SOGGA11-X predicts that SrCaAs2P4 [P1] has a calculated VBM–CBM gap of 2.71 eV.
HSE06 hybrid DFT predicts that a Ga2SnBi2(101) slab [I4/mmm, No. 139] (d_slab = 7.5 Å) (remark: doubtful) has a DOS within ~0.2 eV of E_F of 0.398 states/eV per atom.
GGA-PBEsol gives the (110) surface of La2InGa [Fm-3m] (16.2 Å film) a specific surface energy of 0.88 J m-2.
r2SCAN meta-GGA gives the neutral point defect Ge_Sn in Yb2SnGe2 [P4/mbm, No. 127] (30 atoms per supercell) a mean outward NN displacement Δr around the defect of -0.054 Å and a maximum host-atom displacement of 0.057 Å.
GGA-PBEsol predicts that the neutral point defect Va_Bi in Bi2InSe4Cl [C2/m, No. 12] (24 atoms per supercell) has a mean outward NN displacement Δr around the defect of -0.225 Å and a maximum host-atom displacement of 1.029 Å.
r2SCAN meta-GGA predicts that HfNbMn2 [Fm-3m, No. 225] (remark: doubtful: it includes the strain energy of another functional's geometry) has an E_f of 0.01 eV atom⁻¹.
rMS-RPBEl gives Zn17AgSe18 [R3m, No. 160] (remark: doubtful) a maximum site-projected spin moment of 0.041 μB.
GGA-PBEsol predicts that ZnCd4S4Se [P1, No. 1] has a calculated VBM–CBM gap of 1.01 eV.
r²SCAN+D3(BJ) gives ZrSn4Se10 [P-3m1, No. 164] a calculated largest gap near E_F of 0.745 eV and a calculated HOMO-LUMO gap of 0.745 eV.
r2SCAN meta-GGA predicts that the point defect Ga_Si (site 2 of 2) in Sn3Si3N8 [C2, No. 5] (1 in every 6 substituted) has a M_tot per cell of 0.999 μB and a maximum site-projected spin moment of 0.129 μB.
r2SCAN meta-GGA gives the neutral point defect In_Mg (site 3 of 3) in Mg5In [Cmmm, No. 65] (36 atoms per supercell) a DOS within ~0.4 eV of E_F of 0.397 states/eV per atom.
GGA-PBEsol gives the point defect Au_Pd (next to 8 Fe and 4 Pd) in Mn3Fe2Pd2Ni3 [P4mm, No. 99] (25% Au doping) a unit cell dimension a of 2.712 Å, a lattice parameter c of 16.98 Å, a mean dopant–neighbour distance over the 12 closest atoms of 2.702 Å and a volume change per atom of 1.130 %.
SevenNet-l3i5 (machine-learned potential) predicts that Ag2In3 [C2/m, No. 12] (remark: doubtful: it relaxed to a cell whose proportions differ from the given one's by over 8%) has an E_f of -0.01 eV atom⁻¹.
PBEsol+SOC gives a two-dimensional crystal of RhMn3Te8 [R-3m, No. 166] (1 ML) a magnetic moment per atom of 0.69 μ_B/atom.
HSE06 hybrid DFT predicts that TiRuFeGe [F-43m, No. 216] has a calculated largest gap near E_F of 1.333 eV and a calculated HOMO-LUMO gap of 1.333 eV.
r2SCAN meta-GGA predicts that BaLa2SnO6 [P2_1/c, No. 14] has an average electron effective mass of 0.54 m₀.
HSE03 gives Al8N4AsP3 [Cm, No. 8] a calculated VBM–CBM gap of 0.57 eV.
r2SCAN meta-GGA gives Y2CuSe [Cmcm] a cell volume per atom of 23.0 Å3/atom.
HSE06 hybrid DFT predicts that Pt2CuZn [P4/mmm, No. 123] has a DOS within ~0.4 eV of E_F of 0.292 states/eV per atom.
GGA-PBEsol gives CoPd8 [I4/mmm, No. 139] a DOS within ~0.4 eV of E_F of 1.373 states/eV per atom, a spin polarisation in the vicinity of the Fermi level of -37.16 % and a maximum site-projected spin moment of 2.201 μB.
HSE03 predicts that Pt2PdAl [P4/mbm, No. 127] has a DOS within ~0.4 eV of E_F of 0.469 states/eV per atom.
HSE06 hybrid DFT predicts that the point defect Pb_Al in Fe4CoAl2 [R-3m, No. 166] (1 in every 8 substituted) has a DOS within ~0.4 eV of E_F of 0.364 states/eV per atom, a spin polarisation in the vicinity of the Fermi level of -40.47 %, a M_tot per cell of 48.38 μB and a maximum site-projected spin moment of 2.985 μB.
MS0 predicts that Pb substituting for W in W [Im-3m] (1 in 54) (remark: doubtful: it includes the strain energy of another functional's geometry) has a substitution energy of 2.99 eV.
MACE-MPA-0+D3(BJ) (machine-learned potential) gives TeSeO4 [Pmc2_1, No. 26] (remark: doubtful: it relaxed to a cell whose proportions differ from the given one's by over 8%) a cell volume per atom of 15.1 Å3/atom. In experiments on TeSeO4 (P1), the volume is 15.14 Å³/atom (diffraction).